r2SCAN meta-GGA run on Tb11Ni4In9 (Cmmm) finished: volume = 23.6 Å³ per atom
r2SCAN meta-GGA run on RaSi₇P₁₀ (P1) finished: volume = 20.9 Å³ per atom
r2SCAN meta-GGA run on Cu₅PdS₄ (Pmmn) finished: volume = 15.8 Å³ per atom
r2SCAN meta-GGA run on Sc₂Ni₆Ga (C2/m) finished: volume = 13.2 Å³ per atom
r2SCAN meta-GGA run on LaCu₂Ga₂ (P4/nmm) finished: volume = 18.3 Å³ per atom
r2SCAN meta-GGA run on FePd8Cu2 (C2/m) finished: volume = 14.2 Å³ per atom
r2SCAN meta-GGA run on YCo₂Rh₂B₄ (P4₂mc) finished: volume = 10.8 Å³ per atom
r2SCAN meta-GGA run on Pd₅Cu (C2/m) finished: volume = 14.5 Å³ per atom
r2SCAN meta-GGA run on RbCu(SO₄)₂ (P1̄) finished: volume = 14.2 Å³ per atom
r2SCAN meta-GGA run on La₂Ru₂Al (C2/c) finished: volume = 22.3 Å³ per atom
r2SCAN+rVV10 run on Cs₃Ce₂TbS₆ (C2/m) finished: volume = 30.6 Å³ per atom
r2SCAN meta-GGA run on Co₂NbGa (P6₃/mmc) finished: volume = 13.6 Å³ per atom [expt.: Co2NbGa (Fm-3m): volume 13.17 Å³/atom (diffraction)]
r2SCAN meta-GGA run on MoNi₁₂Sb₃ (P4/mmm) finished: volume = 12.4 Å³ per atom
r2SCAN+rVV10 run on Y₄BBr₆ (Pbam) finished: volume = 31.1 Å³ per atom [expt.: Y4BBr6 (C2/c): volume 27.70 Å³/atom (diffraction)]
r2SCAN meta-GGA run on Mg₂Ag₂Zn₃ (C2/m) finished: volume = 17.3 Å³ per atom
r2SCAN+U run on LiMnCrO₄ (Imma) finished: volume = 9.8 Å³ per atom
r2SCAN meta-GGA run on Sc₂ZrNi₉ (P6₃/mmc) finished: volume = 12.9 Å³ per atom
r2SCAN meta-GGA run on Nb₂Fe₃Co (R3̄m) finished: volume = 13.6 Å³ per atom
r2SCAN+rVV10 run on La₅S₈ (I4̄) finished: volume = 25.5 Å³ per atom
r2SCAN+rVV10 run on Cs5Pb2S4 (C2/m) finished: volume = 38.6 Å³ per atom
r2SCAN+U run on ScW4O12 (C2/m) finished: volume = 12.4 Å³ per atom
r2SCAN meta-GGA run on PaMnFeP₂ (I4̄m2) finished: volume = 14.0 Å³ per atom
r2SCAN+rVV10 run on In₂BiP (I4̄2d) finished: volume = 31.0 Å³ per atom
r2SCAN meta-GGA run on Sr₁₁Au₄In₉ (Cmmm) finished: volume = 30.6 Å³ per atom